Calculations on double perovskite NbErSr2O6 (temperature: 300) with r²SCAN yield a r2SCAN BTE lattice thermal conductivity along c at 300 K of 3.08 W/m·K.
With r²SCAN, we obtain for Ca2NdTaO6 [P21] (temperature: 300) a r2SCAN BTE lattice thermal conductivity along c at 300 K of 1.97 W/m·K.
Calculations on defect chalcopyrite zinc indium telluride with r²SCAN yield a r2SCAN BTE lattice thermal conductivity along c at 300 K of 3.66 W/m·K. In experiments on it, the thermal conductivity is 2.1 W/(m K) (300 K).
Calculations on ilmenite-type magnesium metagermanate (temperature: 300) with r²SCAN yield a r2SCAN BTE lattice thermal conductivity along c at 300 K of 14.64 W/m·K.